DFT (r2SCAN) run on CsYTe₃O₈ in R3̄ finished: atomic volume = 17.4 A^3/atom [lab value: volume 17.48 Å³/atom (298 K, diffraction)]
SCAN run on Li2PbGeS4 in I-42m finished: atomic volume = 20.8 A^3/atom
rVV10 run on CaZn₂ in Imma finished: atomic volume = 21.3 A^3/atom
vdW-DF2 run on ScCl₃ in R3̄ finished: atomic volume = 27.4 A^3/atom [lab value: volume 26.11 Å³/atom (293 K, diffraction)]
hybrid DFT (HSE06) run on TiBr₂ in P3̄m1 finished: atomic volume = 31.1 A^3/atom
hybrid DFT (HSE06) run on Ba3MgTa2O9 in P-3m1 finished: atomic volume = 13.7 A^3/atom [lab value: volume 13.65 Å³/atom (diffraction)]
B3LYP run on pyrite-type PtSb₂ finished: atomic volume = 23.9 A^3/atom [lab value: volume 22.28 Å³/atom (diffraction)]
PBE+D3 run on CsTa₃O₆(SeO₃)₂ in P3̄m1 finished: atomic volume = 15.9 A^3/atom [lab value: volume 15.47 Å³/atom (293 K, diffraction)]
DFT-PBEsol run on BiCdO₂Cl in P2₁/m finished: atomic volume = 18.7 A^3/atom [lab value: volume 18.65 Å³/atom (293 K, diffraction)]
revPBE+D3 run on NaInTe₂ in I4/mcm finished: atomic volume = 29.1 A^3/atom [lab value: volume 31.53 Å³/atom (diffraction)]
rVV10 run on spinel Sn₃N₄ in Fd3̄m finished: atomic volume = 13.9 A^3/atom
DFT (r2SCAN) run on LiSrBO₃ in P2₁/c finished: atomic volume = 11.7 A^3/atom [lab value: volume 11.64 Å³/atom (diffraction)]
revPBE+D3 run on RbCu₂VS₄ in Ama2 finished: atomic volume = 21.4 A^3/atom [lab value: volume 22.71 Å³/atom (293 K, diffraction)]
PET-OMATPES (a learned potential that was trained on r2SCAN), at its own relaxed structure and not DFT's run on L12 TaRh₃ finished: atomic volume = 14.5 A^3/atom [lab value: volume 14.38 Å³/atom (diffraction)]
RPBE run on LiGaSe₂ in Pna2₁ finished: atomic volume = 25.2 A^3/atom [lab value: volume 22.98 Å³/atom (diffraction)]
RPBE run on SmCrO3 in Pnma finished: atomic volume = 11.8 A^3/atom [lab value: SmCrO3 (Pm-3m): volume 11.50 Å³/atom (diffraction)]
BLYP run on AuCl₃ in P2₁/c (remark: it relaxed far from the starting structure) finished: atomic volume = 100.7 A^3/atom [lab value: volume 26.81 Å³/atom (diffraction)]
HSE06+D3 run on cubic Laves phase ZrFe₂ finished: atomic volume = 15.0 A^3/atom [lab value: volume 14.83 Å³/atom (diffraction)]
r2SCAN0 run on Rb4Ge(P2Se6)2 in Pca21 finished: atomic volume = 31.8 A^3/atom [lab value: volume 30.18 Å³/atom (293 K, diffraction)]
revTPSS run on OsSe₂ in Pa3̄ finished: atomic volume = 17.6 A^3/atom [lab value: volume 17.52 Å³/atom (diffraction)]
SCAN run on corundum-type Ti₂O₃ in R3̄c finished: atomic volume = 10.3 A^3/atom [lab value: volume 10.53 Å³/atom (diffraction)]
PET-OMat (a learned potential that was trained on PBE), at its own relaxed structure and not DFT's run on AlB2-type YB₂ in P6/mmm finished: atomic volume = 12.1 A^3/atom [lab value: volume 11.98 Å³/atom (diffraction)]
optB88-vdW run on cubic CsPbCl₃ in Pm3̄m finished: atomic volume = 36.3 A^3/atom [lab value: volume 35.22 Å³/atom (diffraction)]
LAK run on chalcopyrite CuGaSe2 in I-42d finished: atomic volume = 23.0 A^3/atom [lab value: volume 21.76 Å³/atom (293 K, diffraction)]